{"compound": "RuSi2", "space_group": "Fm-3m", "method": "DFT (PBEsol)", "softest optical mode frequency at q = 0 (negative if unstable) [cm⁻¹]": 266.7}
{"compound": "chalcopyrite CuGaTe2", "method": "DFT (LDA)", "remark": "doubtful: the gap is so narrow that the bands may be inverted", "hole effective mass mh* harmonically averaged over directions [m₀]": 0.073, "experiment": "CuGaTe2 (I-42d): hole mass = 0.65 m_e (powder, doped, 300 K, density-of-states mass from measured Seebeck and Hall data)"}
{"compound": "TiGeO4", "space_group": "Cmmm", "system": "at the lattice parameters of SnGeO4", "method": "hybrid DFT (HSE06)", "computed lowest direct bandgap [eV]": 2.537}
{"compound": "Mg2SnSiN4", "space_group": "I-4", "system": "+4.5% (001) biaxial strain", "method": "HSE06@PBE", "computed VBM–CBM gap [eV]": 3.18}
{"compound": "Ta6PtPd", "space_group": "P4/mmm", "method": "PET-OMat-S (machine-learned potential)", "C44 [GPa]": 63.15}
{"compound": "CsTlIBr", "space_group": "P4/mmm", "method": "DFT (LDA)", "V/N [Å^3/atom]": 43.3}
{"compound": "Ba3PbS4", "space_group": "Pm-3m", "method": "DFT (PBEsol)", "softest optical mode frequency at q = 0 (negative if unstable) [cm⁻¹]": -110.9}
{"compound": "Zr3MoC4", "space_group": "C2/m", "system": "+3% uniaxial deformation along [001]", "method": "DFT (PBEsol)", "longest C–neighbour distance in the first coordination sphere [Å]": 2.389, "average transverse strain [%]": -0.653}
{"compound": "Be2ZnBr6", "space_group": "C222", "method": "SevenNet-l3i5 (machine-learned potential)", "enthalpy of formation [eV/atom]": -0.98}
{"compound": "Ta2CrCN2", "space_group": "P-6m2", "system": "at the lattice parameters of Ta2WCN2", "method": "DFT (PBEsol)", "remark": "doubtful", "computed VBM–CBM gap [eV]": 0.00}
{"compound": "ordered Ge0.2Si0.8", "space_group": "R3m", "system": "+1% uniaxial deformation along [0001]", "method": "DFT (PBEsol)", "hole effective mass mh* harmonically averaged over directions [m₀]": 0.187, "strain-induced change in total energy [meV/atom]": 1.114, "tension-positive uniaxial stress [GPa]": 1.732}
{"compound": "NiSc", "space_group": "Pm-3m", "system": "-1.5% (001) biaxial strain", "method": "DFT (r2SCAN)", "V/N [Å^3/atom]": 15.4, "experiment": "unstrained NiSc (Pm-3m): volume = 15.94 Å³/atom (diffraction)"}
{"compound": "YInGa2O6", "space_group": "P-3m1", "system": "at the lattice parameters of ScInGa2O6", "method": "LAK", "computed VBM–CBM gap [eV]": 3.23}
{"compound": "GeSi5", "space_group": "P3m1", "method": "revPBE", "remark": "doubtful: it includes the strain energy of another functional's geometry", "enthalpy of formation [eV/atom]": 0.02}
{"compound": "SiGe", "space_group": "Pmma", "system": "+2.4% biaxial strain in the (100) plane", "method": "GFN1-xTB (tight binding)", "V/N [Å^3/atom]": 23.9}
{"compound": "ordered WS1.5Se0.5", "space_group": "P3m1", "system": "external pressure of 1.5 GPa", "method": "PBE+D3(BJ)", "V/N [Å^3/atom]": 17.5}